DFT results

1. trigonal Pb3C2Ge (No. 156), -0.75% (0001) biaxial strain: MACE-MPA-0 (machine-learned potential) mean atomic volume 22 A^3/atom
2. tetragonal RuNiAl2 (No. 123): GGA-PBE mean atomic volume 13 A^3/atom
3. Zr2Nb3C2N3 (R3m), +2% biaxial strain in the (11-20) plane: PET-OMat-S (machine-learned potential) mean atomic volume 12 A^3/atom
4. orthorhombic Al2SnO5 (No. 62): MACE-MPA-0+D3(BJ) (machine-learned potential) mean atomic volume 12 A^3/atom
5. C (Fd-3m): GGA-PBEsol mean atomic volume 6 A^3/atom; vs expt.: volume = 5.67 Å³/atom (diffraction)
6. orthorhombic PdNiSi2 (No. 31): MACE-MPA-0 (machine-learned potential) mean atomic volume 13 A^3/atom
7. trigonal NiZnSn2 (No. 164), -1% (11-20) biaxial strain: PET-OMat-S (machine-learned potential) mean atomic volume 20 A^3/atom
8. cubic Ru5Cu3 (No. 229), external pressure of 6 GPa: SevenNet-0 (machine-learned potential) mean atomic volume 13 A^3/atom
9. tetragonal Pb2HfNbO6 (No. 123), -0.75% (001) biaxial strain: GGA-PBEsol mean atomic volume 13 A^3/atom
10. hexagonal MoPtSe4 (No. 187): rev-vdW-DF2 mean atomic volume 21 A^3/atom
11. hexagonal VSiC2 (No. 186), under uniaxial strain of -1.5% in the [1-100] direction: MACE-MPA-0 (machine-learned potential) mean atomic volume 11 A^3/atom
12. tetragonal Sc2YN3 (No. 139), -0.8% (001) biaxial strain: GGA-PBEsol mean atomic volume 12 A^3/atom
13. monoclinic TiMoTe4 (No. 11): LDA mean atomic volume 25 A^3/atom
14. rhombohedral NbTiC2 (No. 166): PET-OMat-S (machine-learned potential) mean atomic volume 11 A^3/atom
15. rhombohedral ordered CdSe0.5Te0.5 (No. 160), -2% (0001) biaxial strain: PET-MAD-S 1.6+D3(BJ) (machine-learned potential) mean atomic volume 31 A^3/atom
16. orthorhombic TaVW2 (No. 47): vdW-DF mean atomic volume 16 A^3/atom
17. monoclinic Hg6S2SeTe3 (No. 8), +1% (001) biaxial strain: MACE-MPA-0+D3(BJ) (machine-learned potential) mean atomic volume 31 A^3/atom
18. rhombohedral K2CdSe2O6 (No. 166): PET-OMat-S (machine-learned potential) mean atomic volume 17 A^3/atom; vs expt.: volume = 16.14 Å³/atom (298 K, diffraction)
19. trigonal Te (No. 152): PET-MAD-S 1.6+D3(BJ) (machine-learned potential) mean atomic volume 35 A^3/atom; vs expt.: volume = 34.00 Å³/atom (diffraction)
20. LiNbO3-type MnSnO3: PET-OMat-S (machine-learned potential) mean atomic volume 12 A^3/atom; vs expt.: MnSnO3 (R-3): volume = 12.02 Å³/atom (diffraction)
21. trigonal WVSeTe3 (No. 156), +2.4% (0001) biaxial strain: rev-vdW-DF2 mean atomic volume 25 A^3/atom
22. Gd2CuO4 (I4/mmm): LDA mean atomic volume 12 A^3/atom; vs expt.: volume = 12.75 Å³/atom (diffraction)
23. monoclinic Ag3PO4 (No. 15): GGA-PBE mean atomic volume 14 A^3/atom; vs expt.: Ag3PO4 (P-43n): volume = 13.68 Å³/atom (diffraction)
24. cubic SrTiO3, +1.6% (001) biaxial strain: rigid-ion Morse (force field) mean atomic volume 12 A^3/atom; vs expt.: unstrained SrTiO3 (Pm-3m): volume = 11.91 Å³/atom (diffraction)